Computed values

At the HSE06 level, tetragonal NiB (I41/amd) (remark: doubtful: it includes the strain energy of another functional's geometry) shows a heat of formation of -0.20 eV/atom. Measurements on NiB (Cmcm) find a formation enthalpy of -46 kJ/mol (quoted from thermochemical reference data).

According to r²SCAN, monoclinic Sn3PdY2 (Cm) has a bulk resistivity at room temperature of 97.0 micro-ohm cm.

According to HSE06, triclinic AlGaIn2Sb3As (P1) has an average distance from Sb to its 4 nearest neighbors of 2.741 Å.

At the mBEEF level, orthorhombic Au2Ag2La (Immm) shows a heat of formation of -0.50 eV/atom.

According to PET-OMat-S (machine-learned potential), orthorhombic SnCdCu2Se2Te2 (Fmm2) has a cell volume per atom of 28.1 Å³ per atom.

According to PBEsol, cubic Ni4CdSc (F-43m) (lattice parameters set to ScMnNi4 values) (remark: without LO-TO splitting) has an ω_max(Γ) of 390 cm^-1.

According to HSE06, tetragonal PtAgYb2Sb2 (P-4m2) has a cell volume per atom of 25.3 Å³ per atom.

According to r²SCAN, rhombohedral TiCaO3 (R-3) has a c44 of 62.83 GPa, a highest Γ-point phonon frequency of the simulation cell of 699.7 cm^-1, a Poisson's ratio ν_H in the Hill approximation of 0.309, a polycrystalline longitudinal sound velocity of 8.046 km/s, a S-wave velocity of the polycrystalline material of 4.232 km/s and a θ_D from elastic constants of 612.4 K. In experiments on TiCaO3 (Pnma), the Debye temperature is 750 K (calorimetric, from low-temperature heat capacity). In experiments on TiCaO3 (perovskite, Pnma), the Poisson's ratio is 0.25, the longitudinal speed of sound is 8.84 km/s (isotropic aggregate) and the transverse speed of sound is 5.07 km/s (isotropic aggregate).

At the PBEsol level, orthorhombic Ca4SeTe3 (Cmmm) (+1.5% uniaxial strain parallel to [010]) shows a cell volume per atom of 30.0 Å³ per atom.

At the LDA level, trigonal PtAgNaF6 (P312) shows a theoretical minimum vertical band gap of 1.592 eV.

According to rev-vdW-DF2, rhombohedral PtN2O2 (R-3m) (P = 1 GPa) has a cell volume per atom of 13.3 Å³ per atom.

According to PBEsol, Ti2WAu (Ama2) has a bulk resistivity at room temperature of 71.6 micro-ohm cm.

At the DD-RSH-CAM level, rhombohedral CdSe (R3m) shows a theoretical minimum vertical band gap of 1.939 eV. Experiment gives CdSe (hexagonal, P63mc) a band gap of 1.8 eV.

According to PBEsol, AgSiP (R3m) has a cell volume per atom of 20.1 Å³ per atom.

At the HSE06 level, cubic ZnNiAs (F-43m) shows a mean density of states in a window of roughly ±0.2 eV centred on E_F of 0.340 states/eV per atom and a ⟨v_F⟩ of 8.773 10⁵ m/s.

According to HSE06+BSE, trigonal BiHgLiF6 (P3) (+1% uniaxial strain parallel to [0001]) has a ground-state direct-exciton binding energy of 1.222 eV, a lowest bright exciton energy of 4.451 eV and an index of refraction n at a wavelength of 589 nm accounting for electron-hole attraction of 1.928.